Computed values

At the PET-MAD-S 1.6 (machine-learned potential) level, trigonal CaGeMoO6 (P312) shows a bulk modulus of 115 GPa.
According to GGA-PBEsol, AuZnAl (F-43m) (on the lattice of PtZnAl) (remark: without LO-TO splitting) has a highest zone-center phonon of 263 cm⁻¹.
At the GGA-PBEsol level, tetragonal BaSc2HfO6 (P4/mmm) shows a density of 6.557 g/cm³, a mean distance to the nearest neighbour of 2.130 Å, a lattice constant a of 3.955 Å, a lattice constant c of 8.125 Å and a mean distance from the Sc site to its 6 nearest neighbours of 2.019 Å.
According to r²SCAN, trigonal TiTa2Nb3N6 (P3m1) has a volume of 10.7 Å³ per atom.
At the GGA-PBEsol level, orthorhombic Mn3CuZn4 (Cmmm) shows a density of states within about 0.2 eV of the Fermi level of 0.662 states/eV per atom, a spin polarisation near the Fermi level of -46.56 % and a largest spin moment on one atom of 2.717 μB.
According to r²SCAN, tetragonal cesium sodium lanthanum chloride (P4/mmm) (at 4 gigapascals) has an electron effective mass of 1.39 electron masses.
At the GGA-PBE level, tetragonal PbGeC2 (P-4m2) (remark: doubtful: the gap is so narrow that the bands may be crossed or inverted) shows a theoretical band gap of 0.10 eV.
At the r²SCAN+rVV10 level, cubic FeRu (Pm-3m) (remark: doubtful) shows a shear modulus (Hill average) of 106.7 GPa, a Young's modulus (Hill average) of 278.2 GPa, an elastic constant C11 of 339.4 GPa, an elastic constant C12 of 185.1 GPa, an elastic constant C44 of 132.6 GPa and a Poisson's ratio (Hill average) of 0.304.
According to revPBE, beta-cobalt has a density of states within about 0.2 eV of the Fermi level of 1.207 states/eV per atom, a mean Fermi velocity of 3.651 10⁵ m/s, a spin polarisation near the Fermi level of -74.58 %, a shear modulus (Hill average) of 94.79 GPa, a Young's modulus (Hill average) of 244.9 GPa and an elastic constant C11 of 270.3 GPa. Experiment gives it a Young's modulus of 199.7 GPa (β (fcc), 298 K) and a C11 of 225 GPa (298 K). Experiment gives Co (P63/mmc) a shear modulus of 76.3 GPa.
At the GGA-PBEsol level, MnS (R-3m) (+0.8% biaxial strain in the (0001) plane) shows a magnetic moment of 0.00 μB per atom.
According to PBE+D3(BJ), rhombohedral K3SI (R3) has a volume of 41.2 Å³ per atom.
According to GGA-PBEsol, hexagonal Hf3Ti2Ge3 (P63/mcm) has a formation energy of -0.83 eV per atom.
At the PET-MAD-S 1.6 (machine-learned potential) level, trigonal SnPtSSe3 (P3m1) (remark: doubtful: it includes the strain energy of another functional's geometry) shows a formation energy of -0.46 eV per atom.
At the r²SCAN level, FeNiB2 (I-4m2) (-3.6% biaxial strain in the (001) plane) shows a magnetic moment of 0.43 μB per atom.
At the PBE+U level, rhombohedral Cs2MgMnF6 (R3m) shows a largest spin moment on one atom of 4.680 μB.
At the MACE-MPA-0 (machine-learned potential) level, CsCl-type RhIn (Pm-3m) shows a longitudinal speed of sound in a polycrystal of 4.385 km/s, a transverse speed of sound in a polycrystal of 2.096 km/s and an elastic Debye temperature of 273.0 K.
According to GGA-PBE, rock-salt silver fluoride (Fm-3m) has a volume of 15.7 Å³ per atom. Experiment gives it a volume of 14.89 Å³/atom (diffraction).
At the vdW-DF level, tetragonal NiPtAg2Ru4 (P4/mmm) shows a theoretical band gap of 0.00 eV.
According to GGA-PBE, cubic trititanium aluminide (Fm-3m) has a density of states within about 0.2 eV of the Fermi level of 1.187 states/eV per atom, a mean Fermi velocity of 2.153 10⁵ m/s, a spin polarisation near the Fermi level of -14.86 % and a largest spin moment on one atom of 0.829 μB.
According to r²SCAN, a free-standing 2D crystal of CrMoO6 (+0.5% equibiaxial in-plane strain) has an electron effective mass of 1.08 electron masses.
At the r²SCAN level, monoclinic InGa3Al2As6 (Cm) shows a formation energy of -0.48 eV per atom.
According to PBE+D3(BJ), trigonal TaWSSe3 (P3m1) (under biaxial strain of +2.25% in the (0001) plane, other dimensions fixed) has a mean distance to the nearest neighbour of 2.540 Å, a shortest distance from W to its first shell of neighbours of 2.453 Å and a longest distance from W to its first shell of neighbours of 2.567 Å.
At the r²SCAN level, Pd6Ge2Si (P-6) (-2.4% biaxial strain in the (0001) plane) shows a density of states within about 0.2 eV of the Fermi level of 0.215 states/eV per atom, an energy relative to the unstrained cell of 7.639 meV/atom and a mean in-plane stress, positive in tension of -3.609 GPa.
According to vdW-DF, MgCdGe2O6 (R3) (remark: doubtful: it includes the strain energy of another functional's geometry) has a formation energy of -1.76 eV per atom.